Simulation summary

PBE+D3(BJ) gives AlBNP [P-6m2] (remark: doubtful) a static k value of 16.0.

PET-OMAD-S (machine-learned potential) gives ZrW2N3 [P-3m1, #164] a softest optical mode frequency at q = 0 (negative if unstable) of 101.3 cm^-1.

DFT (PBE) gives YScAl2N4 [Pmm2, #25] a hole effective mass (harmonic mean over directions) of 0.432 mₑ.

GW (G0W0 from PBE) predicts that tetragonal BaTiO3 [P4mm] has a calculated smallest valence-to-conduction band gap at the same k-point of 3.520 eV. In experiments on it, the smallest direct gap is 3.13 eV (tetragonal, single crystal, 298 K, from k^2 extrapolation, optical absorption edge).

DFT (LDA) predicts that PtGe [Pm-3m, #221] has a density of states within about 0.2 eV of the Fermi energy of 0.436 states/eV per atom and a ⟨v_F⟩ of 8.611 10⁵ m/s.

DFT (PBEsol) gives a two-dimensional crystal of InSe (+2% uniaxial strain along a shortest lattice vector) an electron effective mass m* of 0.32 mₑ.

MACE-MPA-0 (machine-learned potential) predicts that LiPtF6 [R-3, #148] (-0.5% uniaxial strain along [0001]) has a V/N of 13.7 Å³/atom.

DFT (PBE) gives ordered Ge1.5Si1.5N4 [Pm, #6] a V/N of 11.7 Å³/atom.

SevenNet-l3i5 (machine-learned potential) predicts that Ga3AlP4 [Amm2] (at 4.5 GPa) has a V/N of 19.8 Å³/atom.

MACE-MPA-0 (machine-learned potential) predicts that NdYAu2Bi4 [P4mm, #99] has a compression modulus of 57 GPa.

PET-OMat-S (machine-learned potential) gives PbZrO3 [Amm2, #38] (-1% biaxial strain in the (001) plane) a strain energy E_s of 2.364 meV/atom and a ⟨σ_∥⟩ (tension positive) of -2.533 GPa.

PET-OMat-S (machine-learned potential) predicts that Ni9Ga3C [P4/mmm, #123] (-1.5% biaxial strain in the (001) plane) has a V/N of 11.1 Å³/atom.

SevenNet-0 (machine-learned potential) predicts that TiSi2C3 [P3m1, #156] has a ΔE_f of -0.26 eV/atom.

DFT (r2SCAN) gives HfZr2GeO8 [Amm2, #38] (remark: doubtful) a hole effective mass (harmonic mean over directions) of 1.711 mₑ.

GW (G0W0 from PBE) predicts that rocksalt LiBr [Fm-3m, #225] (at 1 GPa) has a calculated smallest valence-to-conduction band gap at the same k-point of 7.309 eV. In the lab, LiBr (Fm-3m) at ambient pressure shows an optical gap of 7.2 eV (lowest absorption peak).

PET-OMAD-S (machine-learned potential) predicts that PbTaGe2 [Pmm2, #25] has a ΔE_f of 0.68 eV/atom.

PBE+D3(BJ) predicts that Zr3Se2S4 [P-1, #2] has a V/N of 22.8 Å³/atom.

PBE+D3(BJ) gives NbMo2ReS8 [P-6m2] a ΔE_f of -0.90 eV/atom.

DFT (PBE) gives CoNi3Si4 [Pm, #6] (+3% biaxial strain in the (010) plane) a density of states within about 0.2 eV of the Fermi energy of 0.333 states/eV per atom, a strain energy E_s of 7.096 meV/atom and a ⟨σ_∥⟩ (tension positive) of 3.697 GPa.

DFT (r2SCAN) predicts that Si4C3Ge [P-4m2, #115] has a density of states within about 0.2 eV of the Fermi energy of 0.159 states/eV per atom.

PET-OMAD-S (machine-learned potential) gives In6MoO12 [R-3, #148] a softest optical mode frequency at q = 0 (negative if unstable) of 65.55 cm^-1.

rVV10 predicts that Ge2SbGaTe5 [P3m1, #156] has a lattice parameter along the a axis of 4.272 angstrom, a c-axis lattice parameter of 17.07 angstrom, a crystal density of 6.000 g/cm^3 and an average nearest-neighbor distance of 2.965 angstrom.

HSE06@PBE predicts that galena (PbS) [Fm-3m] (-1% biaxial strain in the (001) plane) has a calculated smallest valence-to-conduction band gap at the same k-point of 0.781 eV. As measured, unstrained PbS (rocksalt, Fm-3m) has a smallest direct gap of 0.41 eV (300 K).

DFT (r2SCAN) gives tetragonal BaO2 [I4/mmm] a calculated E_g of 2.69 eV.